DFT results

- Si(111), with one OH on each top Si atom, Si atom (in C3H9Si; bonded to 3 C, and to O of the surface) of the adsorbed product of the step O-H* + SiMe3(NMe2) → O-SiMe3* + HNMe2, coverage 0.87 per nm²: r²SCAN ΔSCF on r²SCAN+rVV10 geometries (remark: its lab check passed, but had no case like this; an idealized termination; the product may have lower forms) Si 2p3/2 XPS peak position on a binding-energy scale zeroed at the adsorbate-free surface's vacuum level and calibrated with one measured line 105.33 eV, EB(Si 2p3/2) − EB(substrate Si 2p3/2) 1.71 eV, initial-state component of the Si 2p3/2 binding energy shift with respect to the substrate line -0.13 eV, relaxation contribution to the Si 2p3/2 chemical shift with respect to the substrate peak 1.84 eV
- W (Im-3m), point defect C_{i}, CH4 and H2 partial pressures of 1 bar each, compound formation neglected: r2SCAN (remark: this method missed its lab check on heats of solution) log₁₀ ceq (dissolved C atoms per host atom, T = 100 °C) -34.7, log₁₀ ceq (dissolved C atoms per host atom, T = 400 °C) -16.8, log₁₀ ceq (dissolved C atoms per host atom, T = 800 °C) -8.2
- amorphous ZrO2, reaction Zr-O + NH3 → Zr-NH2 + H-O of one molecule with one Zr-O bond, at one 2.02 Å bond picked as typical, with the attacked Zr bonded to 7 O, and the leaving O to 3 Zr at angles of 107° and 145° to the bond, with the molecule beside it, before it reacts: r²SCAN+rVV10 (remark: a learned potential made the glass; other bonds change too) d(Zr–O) between the attacked and leaving atoms 2.08 Å, Zr–N_mol distance at the attacked Zr 3.01 Å, internuclear distance r from the transferred H to the N of the attacking molecule 1.02 Å, distance between the leaving-group oxygen and the transferring hydrogen 1.61 Å
- Chevrel phase LuMo6S8, r²SCAN geometry: r²SCAN+SOC (ρ₀λ)_a, constant mean free path 111 ×10⁻¹⁶ Ω m², resistivity–mean free path product for transport along c, constant-λ approximation 22.4 ×10⁻¹⁶ Ω m², ρ0λ from the directionally averaged conductivity in the constant-mean-free-path approximation 47.9 ×10⁻¹⁶ Ω m²
- B-Ta2O5 (C2/c), Zr on Ta's site: r²SCAN with HSE06 band edges + a polaron self-interaction correction (remark: a charge may not be stable; this method missed its lab check on levels) ZPL of the conduction-band-to-defect transition (initial charge state 0) 3.92 eV, reorganisation energy λ for electron capture by a centre of charge 0 1.20 eV, average phonon energy ⟨ħω⟩ for electron trapping at a defect of charge 0 54 meV, lower bound to the Huang-Rhys S factor for electron capture at a centre in charge state 0 22.1, classical electron capture barrier for charge state 0 1.54 eV, FWHM at room temperature of the luminescence from electron capture by a centre of charge 0 0.68 eV
- ScAu2In (Fm-3m): r2SCAN lattice parameter a 6.739 Å; vs expt.: a = 6.692 Å
- a-SiO2 (4.1 OH/nm²), reaction RuCpEt(CO)2 → Ru(C5H5)Et(CO)* + CO (RuCpEt(CO)2 = dicarbonyl(cyclopentadienyl)(ethyl)ruthenium), 1.45 nm² periodic slab, gas held at 10 Pa: transition-state theory on HSE06-D3(BJ)//r²SCAN+rVV10 (remark: r2SCAN+rVV10 missed its lab check on sticking probabilities; one patch of a glass that a learned potential made; the slab has a lower form; with estimated vibrations) log k (base 10, k in s⁻¹) for the surface reaction from the adsorbed state at 250 °C -8.6
- hydrogen-covered silicon (001) 2×1 surface, reaction H* + H* → H2(g) (recombinative desorption) at neighbouring atoms of two dimers in one row (Si-H and Sn-H), 2.36 nm² supercell: r²SCAN+rVV10 (remark: this method missed its lab check on barriers) E_act 1.64 eV, Eb,rev referenced to the adsorbed products 0.03 eV, Ea,overall incl. desorption (largest energy increase from any state to a later one) 1.69 eV
- wurtzite ZnO, cobalt interstitial migration, path: the lowest for long-range travel within one plane, charge +2: r2SCAN (remark: a doubtful electronic state; not checked against measurements) migration energy ΔEm 0.62 eV
- gas-phase dissociative ionization e⁻ + IrCp(C2H4)(CO) → Ir(C2H4)(CO)⁺ + Cp + 2 e⁻: r²SCAN-D4//ωB97X-D3(BJ) (remark: not checked against measurements) thermochemical threshold at 0 K 11.74 eV
- (Dy, F) co-doped rutile TiO2 with 1 Dy replacing Ti and 1 F replacing O in 8 formula units, most stable arrangement identified, unstressed, Cm (No. 8), ideal rutile frame with a ≤ b, mechanically clamped monodomain at 0 K: PBEsol (remark: the same calculation in r2SCAN+rVV10 missed its lab check; undoped rutile TiO2 comes out much too soft) b-axis relative permittivity between −1 and +1 MV/cm 60.5, polarization change ΔP along b under a field of 1 MV/cm applied in the stiffer sense 5.24 μC cm⁻², Wst (1 MV/cm, E ∥ b, stiffer sense) 2.58 J/cm³, field-induced polarization at 1 MV/cm along b in the softer sense 5.30 μC cm⁻², stored energy density U under an electric field of 1 MV/cm in the more polarizable sense along b 2.63 J/cm³
- gas-phase reaction SnF2Cl2 → SnFCl2 + F: PBE0-D3(BJ) bond dissociation enthalpy, ΔH_298 433.7 kJ mol⁻¹, entropy change of the reaction at 298 K and 1 bar 146 J/(mol K)
- initially clean rutile TiO2(110) with 5.2 adsorbed HBr molecules per nm², 1.15 nm² supercell: r²SCAN+rVV10 (remark: sensitive to the slab's thickness) average Bader charge, before surface modification, on surface O atoms that receive 1 added H -1.04 e, mean QTAIM (Bader) atomic charge of surface O in the modified surface, 1 added H attached -1.22 e, mean interatomic distance, prior to modification, along the O–Ti back bonds that stay intact, for surface O binding 1 added H 1.817 Å, mean O–Ti back-bond length after modification, intact back bonds of surface O bonded to 1 added H 1.999 Å
- P on Se's site in free-standing monolayer SnSe (puckered): rev-vdW-DF2 (remark: depends on the cell's size; not checked against measurements) formation energy when neutral (from black P and solid Se) 1.49 eV
- Ni-substituting Si at the [001] symmetric tilt Σ5 (210) grain boundary in CsCl-type NiAl, 1 solute atom per 0.73 nm²: PBEsol (remark: not checked against measurements) Δ(2γ_int) per solute atom in the Rice-Wang model, solute at its most stable site on either fracture surface (negative = embrittling) -1.03 eV
- amorphous multicomponent oxide with In, Ga and Zn cations in a mole ratio of 1:4:1, Ga atom (bonded to 4 O at 1.83 to 1.87 Å) (the highest in coupling of 4 such), quenched structure 1, no defects: r2SCAN (remark: such values missed their lab check; a learned potential made the glass) C_Q(⁷¹Ga) 19.5 MHz, EFG asymmetry parameter η 0.57
- Al2O3 (amorphous), reaction Al-O + HCl → Al-Cl + H-O of one molecule with one Al-O bond, representative scissile bond of 1.79 Å, attacked Al center 4-fold coordinated by O, departing O 3-fold by Al, angled 125° and 134° from that bond: PBE0-D3(BJ) on r²SCAN+rVV10 geometries (remark: a learned potential made the glass) calculated supercell bandgap at the Γ point prior to insertion of the molecule 6.29 eV
- Cu2O(100) with 5.6 bridging OH per nm² (a model of copper's native oxide), reaction [C2H5O]* + MoCl5 → Cl* + [C2H5O]MoCl4 at a full inhibitor layer of ethanol (bound by EtOH + OH* → C2H5O* + H2O; 5.6 per nm²), 1.43 nm² cell: HSE06-D3(BJ)//r²SCAN+rVV10 (remark: not checked against measurements; from a constrained structure, not a true saddle; its electronic state is in doubt; the adsorbed precursor is ionized, so this holds only at about one per cell) Ea from the adsorbed state 0.60 eV
- CaBe2Ge2 (P4/nmm), r2SCAN structure: HSE06 average Fermi velocity 13.4 ×10⁵ m/s
- pristine (111) facet of Cu, ordered monolayer of the alcohol C4H10O (R-OH → RO* + ½ H2, R = butyl), coverage 5.21 molecules nm⁻², 2 per surface cell: rev-vdW-DF2 (remark: this kind of calculation missed its lab check) film thickness from the topmost atom of the uncoated substrate to the topmost atom of the monolayer, ignoring hydrogen 5.9 Å
- wurtzite BeO, point defect Mg_{i}: r²SCAN with HSE06 band edges (remark: the carriers may be the host's own; a lower state may be missing; the guest may have taken a host atom's site; the host's gap may be too narrow; the carriers probably lie mostly on the host's atoms) (2+/0) thermodynamic transition level above the valence band edge 6.67 eV, (2+/0) thermodynamic transition level below the conduction band edge 2.90 eV
- defect-pyrochlore PbZrO3, stress-free: r²SCAN+rVV10 (remark: not checked against measurements; the defect-pyrochlore cell's phonons weren't tested) total energy referenced to the perovskite polymorph 661.0 meV per formula unit
- monoanion [Sr(C6H5O7)(H2O)5]⁻ in water solution, dodecahedral, singlet, ligand bound by 1 alcohol OH and 2 carboxyl O, protonated at coordinated alcohol O; ligand, in any protonation state: citrate: ωB97M-V/SMD//B3LYP-D4 with 12 explicit outer waters total intrinsic atomic orbital (IAO) charge on the outer waters -0.25 e
- hexagonal GaN, point defect Cu_{Ga}, charge state -1, 1 unpaired electron, free-carrier scattering neglected, defect concentration 1 × 10²⁰ cm⁻³: PBEsol (partly with r²SCAN force constants) + T-matrix and Boltzmann transport (remark: the same calculation in r2SCAN missed its lab check on dopants that give free carriers; leaves out scattering by the defect's spin or reorientation; sensitive to a small gap between the defect's levels) average inverse relaxation time for phonon-defect scattering at 1 THz (mass term only) 0.00038 ns⁻¹, average inverse relaxation time for phonon-defect scattering at 1.5 THz (mass term only) 0.0020 ns⁻¹, average inverse relaxation time for phonon-defect scattering at 2 THz (mass term only) 0.0067 ns⁻¹, average inverse relaxation time for phonon-defect scattering at 3 THz (mass term only) 0.042 ns⁻¹, average inverse relaxation time for phonon-defect scattering at 4 THz (mass term only) 0.25 ns⁻¹, average inverse relaxation time for phonon-defect scattering at 6 THz (mass term only) 1.2 ns⁻¹